[DFT-PBEsol] Fe2AlB2 MAB phase: density of states N(E) averaged over approximately EF ± 0.2 eV = 0.507 states/eV per atom, spin polarization near the Fermi level = -10.55 %, largest local spin magnetic moment μ_spin = 1.208 μ_B; vs measured: ordered moment 1.19 μB (powder, for Fe, 2 K, saturation magnetization per Fe atom)
[DFT-r2SCAN] zinc-blende ScN, lead dopant on a scandium site, 1-in-16 replacement: total magnetization of the cell = 1 μ_B, largest local spin magnetic moment μ_spin = 0.158 μ_B
[DFT-PBEsol] Sn3PbSSe2Te [Pmmm]: mean nearest-neighbour (NN) distance of tin for a coordination number of 6 = 3.003 Å
[vdW-DF2] alpha-Sn, neutral interstitial fluorine atom, 32 atoms/cell: density of states N(E) averaged over approximately EF ± 0.4 eV = 0.229 states/eV per atom